In3P2As (No. 156), (11-20) face, 6.4 Å slab by B3LYP => calculated band gap 1.7 eV
zirconium oxide (ZrO2) (No. 137), (100) face, 8.9 Å slab by HSE06@PBE => calculated band gap 4.9 eV; vs lab value: bulk ZrO2 (tetragonal, P42/nmc): band gap = 5.8 eV
ordered In0.5Ga0.5AlSe3 (No. 1) by DFT (LDA) => calculated band gap 1.1 eV
cobalt disilicide (CoSi2), thin film exposing the (111) face, roughly 12 Å in thickness, outermost Si sites occupied by W by DFT-PBE => calculated band gap 0.0 eV
wurtzite magnesium monoxide (No. 186), (11-20) face, 6.6 Å slab by revPBE+D3(BJ) => calculated band gap 3.1 eV; vs lab value: bulk MgO (magnesia, Fm-3m): band gap = 7.8 eV
zinc-blende beryllium telluride, (110) face, 17.8 Å slab by HSE06@PBE => calculated band gap 2.2 eV; vs lab value: bulk BeTe (zinc blende, F-43m): band gap = 2.8 eV (300 K, indirect, optical reflection)
FeCoPtNi (Pm) by DFT-PBEsol => calculated band gap 0.0 eV
beta-anhydrous magnesium chloride (No. 164), atomically thin sheet, 2L by PBE0 => calculated band gap 7.9 eV; vs lab value: bulk MgCl2 (R-3m): band gap = 9.2 eV
zinc monoselenide (ZnSe), (110) face, 12.2 Å slab by DFT-PBEsol => calculated band gap 1.7 eV; vs lab value: bulk ZnSe (cubic, F-43m): band gap = 2.67 eV (300 K)
Zn6S5Se (No. 115) by mBJ => calculated band gap 3.5 eV
ilmenite-type magnesium metastannate, (0001) face, 19.0 Å slab by HSE06@PBE => calculated band gap 4.3 eV; vs lab value: MgSnO3 (phase not stated): optical gap = 3.38 eV (film, direct allowed, spray-deposited from 1:1 Mg:Sn solution, annealed at 500 C, Tauc plot)
VNbO5 (No. 8) by TPSS => calculated band gap 1.8 eV
ordered AlSb0.4P0.4As0.2 (No. 5) by HSE06@PBE => calculated band gap 1.9 eV
aluminium arsenide (AlAs) by DFT-PBEsol => calculated band gap 1.3 eV; vs lab value: band gap = 2.17 eV (298 K)
PtCoGeSi (No. 26), (010) face, 18.1 Å slab by DFT-PBE => calculated band gap 0.0 eV
ordered In0.6Al0.4P (No. 44) by HSE06@PBE => calculated band gap 1.9 eV; vs lab value: In0.6Al0.4P (alloy, P63mc): band gap = 2.23 eV (nanostructure, 300 K, photoluminescence)
SnPbSSe (No. 160), (11-20) face, 4.3 Å slab by DFT-r2SCAN => calculated band gap 1.6 eV
Al, (111) film, about 9 Å thick, with In for the outermost Al by DFT-r2SCAN => calculated band gap 0.0 eV
NbSiC2 (No. 160), (11-20) face, 4.8 Å slab by DFT-r2SCAN => calculated band gap 0.0 eV
calcite-type strontium carbonate by HSE06@PBE => calculated band gap 6.7 eV
PbSi2C3 (No. 44) by DFT-HSE06 => calculated band gap 1.5 eV
TaNaN2 (No. 166), (11-20) face, 6.2 Å slab by HSE06@PBE => calculated band gap 2.7 eV
cubic perovskite RbMgF3 (No. 221) by HSE06@PBE => calculated band gap 9.1 eV
α-cristobalite SiO2 (P41212), (001) surface, 6.9 Å film by HSEsol => calculated band gap 5.4 eV; vs lab value: bulk SiO2 (hexagonal, P3121): band gap = 8.9 eV (direct)